{"formula": "monoclinic Al3Ga5GeO14", "sg": "Cm, #8", "xc": "r2SCAN", "ρ_calc [g/cm³]": 5.14, "energy relative to competing phases [meV/atom]": 7, "cohesive energy per atom [eV/atom]": 5.43}
{"formula": "monoclinic Ti7K4O14", "sg": "P21, #4", "xc": "r2SCAN", "ΔH_f [eV/atom]": -2.96}
{"formula": "Ac3SbP2", "sg": "Immm", "xc": "r2SCAN+rVV10", "magnetic moment per atom [μ_B/atom]": 0.00}
{"formula": "Si2Se3S", "sg": "C2", "xc": "r2SCAN+rVV10", "ρ_calc [g/cm³]": 3.65, "energy relative to competing phases [meV/atom]": 10, "cohesive energy per atom [eV/atom]": 4.02}
{"formula": "trigonal Ga2Zr9C6", "sg": "P-3m1, #164", "xc": "r2SCAN", "ρ_calc [g/cm³]": 6.41, "energy relative to competing phases [meV/atom]": 27, "cohesive energy per atom [eV/atom]": 6.93, "total DOS at the Fermi energy [per eV per atom]": 0.33}
{"formula": "triclinic SnAl3CdAs5", "sg": "P1, #1", "xc": "r2SCAN+rVV10", "modulus of rigidity [GPa]": 36, "E [GPa]": 92}
{"formula": "hexagonal La3Sb2Te3", "sg": "P63/mcm, #193", "xc": "PBEsol", "magnetic moment per atom [μ_B/atom]": 0.00}
{"formula": "tetragonal Pt5ScGe", "sg": "I4/mmm, #139", "xc": "r2SCAN", "ρ_calc [g/cm³]": 16.08, "energy relative to competing phases [meV/atom]": 38, "cohesive energy per atom [eV/atom]": 6.01, "total DOS at the Fermi energy [per eV per atom]": 0.51}
{"formula": "trigonal Al3AsSe6", "sg": "P31m, #157", "case": "zirconium incorporated on the aluminum sublattice", "xc": "the study of a defect in HSE06 (with r2SCAN+rVV10's lattice and size correction)", "HSE06 zirconium donor ionization energy [eV]": 1.41, "defect acceptor ionization energy E_A − E_V calculated with HSE06 [eV]": 1.51, "HSE06 depth of the defect's deepest level from the nearer band edge [eV]": 1.27}
{"formula": "cubic Ta2Ru2LaBa3O12", "sg": "Pn-3m, #224", "xc": "r2SCAN", "maximum magnetic moment on an individual atom [Bohr magnetons]": 0.33, "μ_0M [T]": 0.04, "absolute value of the spin polarization at E_F [%]": 100, "E(lowest non-FM order) − E(FM) [meV per magnetic atom]": 5}
{"formula": "Cu6PtO8", "sg": "P-1", "xc": "r2SCAN+U", "ΔH_f [eV/atom]": -0.76}
{"formula": "orthorhombic Ga2In4CuRh5(001)", "sg": "Pmmn, #59", "xc": "r2SCAN", "remark": "on the second side of (001), nearest to Rh", "ΔE‡_diss from H2(g) (r²SCAN) [eV]": 0.11}
{"formula": "tetragonal Ti3MnN4", "sg": "P4/mmm, #123", "xc": "r2SCAN", "modulus of rigidity [GPa]": 178, "E [GPa]": 436}
{"formula": "hexagonal iron germanide", "sg": "P6/mmm, #191", "measured": "FeGe (cubic B20, P213): saturation moment per atom = 0.5 μB", "xc": "r2SCAN", "remark": "the magnetic order is undecided", "magnetic moment per atom [μ_B/atom]": 0.00}
{"formula": "cubic calcium metagermanate perovskite", "measured": "CaGeO3 (triclinic, P-1): formation enthalpy = -1285.3 kJ/mol (298 K)", "xc": "r2SCAN+rVV10", "ΔH_f [eV/atom]": -2.50}
{"formula": "monoclinic AgSb2O6", "sg": "C2/c, #15", "xc": "r2SCAN", "K_0 [GPa]": 103}
{"formula": "NaInSi2P4", "sg": "I-4", "case": "Al on Si's site", "xc": "the study of a defect (r2SCAN, along one configuration coordinate)", "FWHM of the defect emission band at 300 K [eV]": 0.23, "defect electron-phonon coupling strength (Huang-Rhys S)": 4.8}
{"formula": "Nb6I13F", "sg": "Cc", "case": "(010) surface", "xc": "r2SCAN+rVV10", "surface energy per unit area [J m-2]": 0.12}
{"formula": "tetragonal Ga2MgSiP4", "sg": "I-4, #82", "xc": "r2SCAN", "ΔH_f [eV/atom]": -0.48}
{"formula": "hexagonal Ta3ZnTe6(0001)", "sg": "P6322, #182", "xc": "r2SCAN", "work function Φ [eV]": 4.39}
{"formula": "orthorhombic AuIrTa(010)", "sg": "Pnma, #62", "xc": "r2SCAN", "work function Φ [eV]": 5.12}
{"formula": "ZrGaGe", "sg": "Cmcm", "xc": "r2SCAN", "average volume per atom [Å^3/atom]": 18.3}
{"formula": "rhombohedral TiBaP2", "sg": "R-3m, #166", "xc": "r2SCAN", "ρ_calc [g/cm³]": 4.50, "energy relative to competing phases [meV/atom]": 186, "cohesive energy per atom [eV/atom]": 4.47, "total DOS at the Fermi energy [per eV per atom]": 0.21}
{"formula": "OsPd8Au3Sn12", "sg": "P2/m", "case": "(031) surface", "xc": "the study of adsorption in HSE06+D4 (starting from r2SCAN's structures)", "ΔE_H* (HSE06+D4) [eV]": -0.55, "ΔE_S* (HSE06+D4) [eV]": -0.63, "HSE06+D4 adsorption energy difference (H minus S) [eV]": 0.09}